DFT results

AlYO3 (R3m) by PBE+D3(BJ) -> electron effective mass 0.31 mₑ
α-GaPO4 (P3121) by HSE06@PBE -> calculated E_g (direct) 6.446 eV; vs experiment: band gap 7.1 eV